Simulation summary

Boltzmann equation in the hybrid HSE06 run on Mn2VO5 (C2/c) finished: κ_C/(κ_P + κ_C) at room temperature (phonon BTE, HSE06) = 25.95 %, mean phonon Γ/ω (HSE06, 300 K) = 4.8 %
the bands' velocities (r2SCAN, with PBEsol's spin-orbit correction) run on YPd2Au4 (I4/mmm) finished: ħω_p (r²SCAN) = 4.30 eV
r2SCAN with independent particles and r2SCANh's gap, where absorption reaches 1 per μm run on Ag2HgSiSeS3 (Cm), gap: own, wavelength: 589, thickness: 500 (remark: by direct transitions alone, 0.27 eV above the indirect gap) finished: photon energy at α = 1 × 10⁴ cm⁻¹ = 1.57 eV
r²SCAN run on NdCuO2 (R-3m) finished: a-axis lattice thermal conductivity at room temperature (r2SCAN, phonon BTE) = 7.16 W/mK, lattice thermal cond. κ_latt ∥ b (T = 300 K, r2SCAN, Boltzmann eq.) = 7.16 W/mK, lattice thermal conductivity κ_L in the c direction at room temperature from the phonon BTE with the r2SCAN functional = 6.21 W/mK, mean free path above which phonons carry half of the heat at room temperature (Boltzmann transport, r²SCAN) = 36.5 nm, mean κ_lat at room temperature with no phonon–isotope scattering (r2SCAN phonon BTE) = 6.94 W/mK, four-phonon (4ph) share of scattering among the phonons responsible for heat transport at room temperature from the Peierls–Boltzmann equation in r2SCAN = 24.5 %
G0W0 with the Bethe-Salpeter equation (from r2SCAN) run on Zn2VN3 (Cmc21) (remark: estimated for the indirect exciton, with the direct one at 2.43 eV) finished: calculated optical gap E_opt from G_0W_0 plus the Bethe-Salpeter equation = 2.21 eV; vs expt.: Zn2VN3 (alloy, P63mc): band gap = 2.15 eV (film, optical transmittance edge)
Boltzmann equation in r2SCAN, with Mg's mass set to 88.9 run on Mg2CdZnS4 (Pmn21), temperature: 300, mass of: Mg, mass: 88.9 finished: directionally averaged κ_L at room temperature from the r2SCAN phonon BTE with one element's mass altered = 12.13 W/mK, maximum directional κ_L at room temperature from the r2SCAN phonon Boltzmann transport equation with one element's mass modified = 12.93 W/mK, κ_lat along the lowest-conductivity axis (T = 300 K, BTE, r²SCAN, mass of one atomic species changed) = 11.35 W/mK, κ_L,max/κ_L,min at room temperature (r²SCAN, BTE, mass of one element modified) = 1.14, r2SCAN BTE isotope-pure κ_ph at room temperature, averaged over directions, with one element assigned a different mass = 12.92 W/mK, mean phonon Γ/ω at room temperature (r2SCAN BTE, atomic mass of one species altered) = 1.00 %
r²SCAN run on SrCdGa4O8 (Imm2) finished: bulk elastic modulus = 102 GPa
r²SCAN run on Mn5Ga3 (P63/mcm), (10-11) surface finished: surface energy σ = 1.50 J/m²
r²SCAN run on Ti5Te4 (I4/m) finished: G = 28 GPa, elastic modulus (E) = 69 GPa
MPB, on r2SCAN with the gap of HSE06 run on wolframite-type MgWO4 (P2/c) finished: shortest anomalous-dispersion wavelength λ_min of a waveguide = 606 nm
r²SCAN run on rhombohedral perovskite LaAlO3(12-32) surface finished: surface energy σ = 1.57 J/m²
r2SCAN, with independent particles run on Ba3Ru2O7 (I4/mmm) finished: k_film(248 nm) = 0.74, optical constant n of the film at a wavelength of 248 nm = 2.40
r²SCAN run on ordered Mg0.8Zn0.2Se (Cmc21), temperature: 300 finished: max. principal κ_L (300 K, BTE, r2SCAN) = 13.99 W/mK, mean κ_lat at room temperature with no phonon–isotope scattering (r2SCAN phonon BTE) = 12.71 W/mK, Γ_4ph/Γ_total of heat-carrying phonons (r2SCAN, 300 K) = 14.3 %, mean free path above which phonons carry half of the heat at room temperature (Boltzmann transport, r²SCAN) = 123.5 nm, a-axis lattice thermal conductivity at room temperature (r2SCAN, phonon BTE) = 10.34 W/mK, lattice thermal cond. κ_latt ∥ b (T = 300 K, r2SCAN, Boltzmann eq.) = 11.85 W/mK
anisotropic Eliashberg theory in r2SCAN run on NiPdGe (P-62m), spin-orbit: if heavy finished: r2SCAN superconducting critical temperature from the anisotropic Eliashberg equations with any spin–orbit coupling (SOC) correction applied = 0.0 K
r2SCAN+rVV10 run on AgHg2BSe4 (I-42m), (110) surface finished: surface energy σ = 0.36 J/m²
r²SCAN run on Mn4Al11 (P-1), (10-2) surface finished: surface energy σ = 1.54 J/m²
r2SCAN+U run on FeAsO4 (Imma) finished: mean atomic volume = 13.3 Å3/atom; vs expt.: volume = 13.14 Å³/atom (293 K, diffraction)
r2SCAN+rVV10 run on In2HfS3(101) surface (P21/m) finished: surface energy σ = 0.36 J/m²
LDA run on Y4NiS3 (R-3m) finished: theoretical density = 5.28 g cm⁻³, energy above the lowest-energy combination of other phases = 62 meV/atom, DOS at the Fermi level = 0.56 per eV per atom
r²SCAN run on NiRhSn4 (I422) finished: G = 53 GPa, elastic modulus (E) = 136 GPa
HSE run on Sr2La2Cr3MoO12 (C2/m) finished: calculated minimum direct band gap = 1.47 eV
r²SCAN run on LaNi2In2 (P4/nmm), (103) surface, no spin finished: surface energy σ = 1.11 J/m²
rev-vdW-DF2 run on 2H-NbSe2 finished: theoretical density = 6.28 g cm⁻³, energy above the lowest-energy combination of other phases = 10 meV/atom, DOS at the Fermi level = 1.02 per eV per atom; vs expt.: density = 6.3 g/cm³
r2SCAN+rVV10 run on AlOF (Pnma) finished: formation energy per atom = -3.53 eV atom⁻¹